Simulation summary

At the DFT-LDA level, cinnabar cadmium telluride in P3₁21, #152 (+4.5% shear, axes [11-20] and [1-100]) shows a strain energy Es of -2.821 meV atom⁻¹ and a tangential stress of 0.802 GPa.
At the r2SCAN meta-GGA level, CoNi₄Pd₃ in I4/mmm, #139 shows a lowest optical-branch frequency at the BZ center (negative for an imaginary mode) of 109.5 cm-1.
At the HSE06 hybrid DFT level, B₂BaBe₂CdF₂O₆ in P-3, #147 shows a calculated electronic band gap of 6.21 eV.
According to BEEF-vdW, ordered InAs₀.₅P₀.₅ in P4/mmm, #123 (+0.75% shear, axes [001] and [110]) (remark: doubtful: the k-mesh, or the interpolation on it, may be too coarse) has a strain energy Es of 0.052 meV atom⁻¹ and a tangential stress of 0.120 GPa.
At the GGA-PBEsol level, AuNi₂V₂ in P4/mbm, #127 shows a volume per atom of 12.7 Å³ per atom.
According to EAM (force field), Fe₃Ni₂Pd₂Pt in Amm2, #38 has a G_Hill of 43.32 GPa, an isotropic Young's modulus in the Voigt–Reuss–Hill (VRH) scheme of 118.8 GPa, an isotropic Poisson ratio (VRH) of 0.371, an aggregate compressional wave velocity VP of 4.303 km/s, a polycrystalline transverse sound velocity of 1.948 km/s and a θD^el of 281.1 K.
At the evGW0@r²SCAN level, Ge₂HgO₅ in P-1, #2 shows a calculated Eg (direct) of 3.220 eV.
According to HSE06 hybrid DFT, Ag₂IrSc₄Zn in R-3m, #166 (at 4 gigapascals) has a volume per atom of 18.2 Å³ per atom.
At the SCAN level, ordered Al₀.₅Ga₀.₅N in P3m1, #156 shows a volume per atom of 11.1 Å³ per atom.
At the r2SCAN meta-GGA level, Al₂NbO₈Ta in Pnc2, #30 (at 12 gigapascals) shows a hole effective mass (harmonic mean over directions) of 1.452 mₑ.
At the HSE12s level, GaHg₂NaS₄ in C2, #5 (remark: doubtful: it includes the strain energy of another functional's geometry) shows a ΔE vs. I-42m order of 23.98 meV atom⁻¹.
According to r2SCAN meta-GGA, C₂PtV₅ in Immm, #71 has a volume per atom of 11.4 Å³ per atom.
At the WC level, Al₆Ga₂Rh in P-62m, #189 shows a heat of formation of -0.27 eV atom⁻¹.
According to GGA-PBEsol, Au₂Co₂In₃Sb₃ in P3m1, #156 has a lowest optical-branch frequency at the BZ center (negative for an imaginary mode) of 37.62 cm-1.
According to rVV10, C4H5IN2O in P-1 (-4.5% biaxial strain in the (010) plane) (remark: doubtful) has an effective mass of electrons of 1.26 mₑ.
At the DFT-LDA level, Mo₃S₄Te₄W in P-6m2, #187 (+0.75% shear, axes [11-20] and [1-100]) shows a calculated electronic band gap of 0.00 eV.
According to MS0, Ba₃Lu₂Se₆ in I4/mmm, #139 has an effective mass of electrons of 0.87 mₑ.
According to GGA-PBEsol, BiO₃Sc in P-3m1, #164 has a hole effective mass (harmonic mean over directions) of 0.931 mₑ.
According to vdW-DF, CaMgMo₂N₆ in P1, #1 (biaxially strained by +2% in the (010) plane, cell otherwise fixed) has an effective mass of electrons of 0.85 mₑ.
According to r2SCAN meta-GGA, CaMg5InGa in C2/c has a near-Fermi-level density of states (DOS, window half-width ≈ 0.4 eV) of 0.322 states/eV per atom.
According to GGA-PBEsol, SSiU in P4/nmm, #129 (+1.6% biaxial strain parallel to (001)) has a near-Fermi-level density of states (DOS, window half-width ≈ 0.2 eV) of 1.601 states/eV per atom, a spin polarisation of the electronic states near the Fermi level of 69.21 %, a largest local spin magnetic moment μ_spin of 1.442 Bohr magnetons, a strain energy Es of 9.960 meV atom⁻¹ and a direction-averaged in-plane stress σip (positive for tension) of 5.156 GPa.
At the r²SCAN0 level, InGaAl6As8 in Cm shows a calculated Eg (direct) of 2.816 eV.
According to r2SCAN meta-GGA, FRb₃S in Pm-3m, #221 has a median ħω of optical transitions of 6.401 eV.
At the SevenNet-0 (machine-learned potential) level, MgRu₂Ta in P4/mmm, #123 shows a heat of formation of -0.47 eV atom⁻¹.
According to r2SCAN meta-GGA, Zn5S2Se2Te in C2/m has a near-Fermi-level density of states (DOS, window half-width ≈ 0.2 eV) of 0.095 states/eV per atom.
At the PET-OMAD-S (machine-learned potential) level, CdCs₄MgSn₂ in C2/m, #12 (C2/m site ordering, fraction of unlike pairs = 33%) shows a heat of formation of -0.20 eV atom⁻¹.
At the r2SCAN meta-GGA level, BPt₄U in P6/mmm, #191 (+1% biaxial strain parallel to (11-20)) (remark: doubtful: the cells may be in different spin or electronic states, so their differences needn't come from the stated change) shows a near-Fermi-level density of states (DOS, window half-width ≈ 0.4 eV) of 0.623 states/eV per atom, a spin polarisation of the electronic states near the Fermi level of 51.79 %, a largest local spin magnetic moment μ_spin of 2.517 Bohr magnetons and a strain energy Es of -12.11 meV atom⁻¹.
According to PET-OMat-S (machine-learned potential), Cu₂Rb₂S₄Ti in P4₂/mcm, #132 has a volume per atom of 23.6 Å³ per atom. In the lab, it shows a volume of 22.95 Å³/atom (153 K, diffraction).
According to MACE-MPA-0 (machine-learned potential), NbSi₂Zr₂ in P4/mbm, #127 (ε_[110] = -2.4%, uniaxial) has a volume per atom of 17.5 Å³ per atom.
According to OFR2, monoclinic BaBiO3 in C2/m has a calculated Eg (direct) of 1.292 eV.
At the r2SCAN meta-GGA level, Mg2SnCdSe4 in C2/m shows an effective mass of electrons of 0.28 mₑ.
According to r2SCAN meta-GGA, a freestanding sheet of MgSSeSn (in-plane εxx = εyy = +2.25%) has a lowest optical-branch frequency at the BZ center (negative for an imaginary mode) of 39.47 cm-1.